- tetragonal intermetallic CaMnBi2 (P4/nmm, No. 129): LDA DOS near E_F (about ±0.2 eV) 0.298 states/eV per atom, maximum spin magnetic moment on a single atom 4.124 μ_B [experimental value: ordered moment 3.68 μB (single crystal, for Mn, 50 K, single-crystal neutron diffraction)]
- orthorhombic Pt2GaSb (platinum gallium antimonide) (Pmn21, No. 31), ε_biax = +2.4% in the (001) plane, all other strains zero: WC DOS near E_F (about ±0.2 eV) 0.290 states/eV per atom, elastic strain energy 20.39 meV/atom, ⟨σ_∥⟩ (tension positive) 7.074 GPa